In experiments on PoCl2 (Pmmm), the volume is 23.77 Å³/atom (diffraction). At the PET-MAD-S 1.6 (machine-learned potential) level, PoCl2 (P4/mmm) (started as Pmmm) shows an average volume per atom of 28.0 Å³/atom.

At the PET-MAD-S 1.6+D3(BJ) (machine-learned potential) level, HfTiS4 (I-4, No. 82) (remark: without LO-TO splitting) shows a highest phonon wavenumber at q = 0 (without LO–TO splitting) of 406 cm-1.

Experimentally, CH6N4O4 (P21/c) at ambient pressure has a volume of 9.09 Å³/atom (296 K, diffraction). According to r2SCAN+D3(BJ), CH6N4O4 (P21/c, No. 14) (at 2 GPa) has an average volume per atom of 8.0 Å³/atom.

According to DFT-PBEsol, Cr3W2 (C2/m, No. 12) has a DOS near E_F (about ±0.2 eV) of 0.662 states/eV per atom, a G_H of 132.5 GPa, a polycrystalline Young's modulus (Hill) of 345.2 GPa, a Poisson's ratio (Voigt–Reuss–Hill average) of 0.302, a polycrystalline longitudinal sound velocity of 5.940 km/s and a polycrystalline shear wave velocity of 3.161 km/s.

According to mBEEF, Rh3In4 (R-3m, No. 166) has a DOS near E_F (about ±0.2 eV) of 0.492 states/eV per atom.

According to DFT-PBEsol, V3In (P4/mmm) has a frequency of the lowest Γ-point optical mode (negative values denote imaginary frequencies) of 150.9 cm-1.

According to PET-OMat-S (machine-learned potential), MnPd3 (P63/mmc, No. 194) has a C44 of 43.91 GPa, a Poisson's ratio (Voigt–Reuss–Hill average) of 0.343, a polycrystalline longitudinal sound velocity of 4.583 km/s, a polycrystalline shear wave velocity of 2.238 km/s and a Debye temperature from elastic constants of 302.5 K.

According to PET-OMat-S (machine-learned potential), Sc2PtCu2 (I4/mmm, No. 139) (-0.8% uniaxial strain along [110]) has an energy relative to the unstrained structure of 0.550 meV per atom and a longitudinal stress in uniaxial tension (+) or compression (−) of -1.326 GPa.

At the SevenNet-l3i5 (machine-learned potential) level, NbCoCu4 (F-43m) (+3% biaxial strain in the (001) plane) shows an energy relative to the unstrained structure of 16.00 meV per atom and a mean biaxial stress (tension positive) of 6.385 GPa.

According to DFT-r2SCAN, monoclinic Cu2SiS3 (Cc, No. 9) (at 10 GPa) has a hole effective mass (harmonic mean over directions) of 0.685 m_e.

At the DFT-r2SCAN level, FeIr3 (Pm-3m, No. 221) (on the lattice of UIr3) shows a C12 of 80.87 GPa, a C44 of 102.2 GPa, a maximum local spin moment of 3.560 μ_B, a Poisson's ratio (Voigt–Reuss–Hill average) of 0.223, a polycrystalline longitudinal sound velocity of 3.756 km/s and a polycrystalline shear wave velocity of 2.243 km/s.

At the GAM level, HgZn4SSe4 (I-4m2, No. 119) shows an average volume per atom of 25.4 Å³/atom.

According to DFT-PBEsol, LiBa2AgP2 (P-6m2, No. 187) has a bulk modulus B of 51 GPa.

At the PET-OMat-S (machine-learned potential) level, SrEuAu4Sn4 (P4mm) shows a ΔE_f of -0.58 eV atom⁻¹.

At the DFT-r2SCAN level, Mn2Pd4InPb (R-3m, No. 166) shows an average volume per atom of 16.7 Å³/atom.

At the SevenNet-l3i5 (machine-learned potential) level, Cs4RbLiO2Se (P4/mmm, No. 123) shows a ΔE_f of -1.11 eV atom⁻¹.

At the vdW-DF3-opt2 level, Ba3Mg2Cu2As4 (P-3m1, No. 164) (remark: doubtful: the gap is so narrow that the bands may be crossed or inverted) shows a calculated energy band gap of 0.14 eV.

According to DFT-r2SCAN, Hf3MnCo2 (P-3m1, No. 164) has a DOS near E_F (about ±0.4 eV) of 0.489 states/eV per atom, a spin polarization near the Fermi level of 42.00 % and a maximum local spin moment of 1.274 μ_B.

At the TASK level, LaScOSe2 (P4/nmm, No. 129) shows an optical transition energy (median) of 5.885 eV.

According to DFT-r2SCAN, Ca3Al3Sn2NbO14 (P321, No. 150) (remark: doubtful: the cell is unstable against strain in DFT) has a C13 of 77.31 GPa, a C33 of 231.0 GPa and a C44 of 34.96 GPa.

At the DFT-r2SCAN level, Sr3PtAl2InSb2 (Amm2, No. 38) shows a DOS near E_F (about ±0.2 eV) of 0.297 states/eV per atom.

At the DFT (LDA) level, USn (R-3m, No. 166) (+0.8% uniaxial strain along [0001]) shows a DOS near E_F (about ±0.2 eV) of 2.437 states/eV per atom, a mean Fermi speed of 2.334 10⁵ m/s, a spin polarization near the Fermi level of 38.23 %, a maximum local spin moment of 1.592 μ_B, an energy relative to the unstrained structure of 0.841 meV per atom and a longitudinal stress in uniaxial tension (+) or compression (−) of 1.524 GPa.

At the DFT-HSE06 level, Ta2WFe (P4/mmm, No. 123) (spins alternating (001) planes) shows a magnetization M of 0.00 Bohr magnetons per atom.

At the DFT-r2SCAN level, Mn3Pt4In (I4/mmm, No. 139) (remark: not the ground state) shows a DOS near E_F (about ±0.2 eV) of 0.269 states/eV per atom, a spin polarization near the Fermi level of -10.27 % and a maximum local spin moment of 4.085 μ_B.

At the DFT-PBEsol level, HfPd9Ga2 (P4/mmm) shows a ΔE_f of -0.64 eV atom⁻¹.

At the LAK level, ScSbS (P4/nmm, No. 129) shows an average volume per atom of 22.5 Å³/atom.

At the BLYP level, Zr4InGa (C2/m) (remark: doubtful: it includes the strain energy of another functional's geometry) shows a ΔE_f of -0.21 eV atom⁻¹.

According to DFT-HSE06, PbB2ZrO6 (R-3) has a calculated energy band gap of 5.45 eV.

At the SevenNet-0 (machine-learned potential) level, RhCo3Ni2Ga6 (I4/mmm, No. 139) (-3% biaxial strain in the (110) plane) shows an average volume per atom of 12.4 Å³/atom.

At the DFT-r2SCAN level, NbFeAs (P-62m, No. 189) (remark: not the ground state; doubtful: it relaxed to a cell whose proportions differ from the given one's by over 8%) shows a ΔE_f of -0.38 eV atom⁻¹.

According to DFT-r2SCAN, WCo2 (Fd-3m, No. 227) (spins ferromagnetic) has a magnetization M of 1.14 Bohr magnetons per atom.

At the DFT-r2SCAN level, NbSi2C3 (P3m1, No. 156) (at 6 GPa) shows an average volume per atom of 11.3 Å³/atom.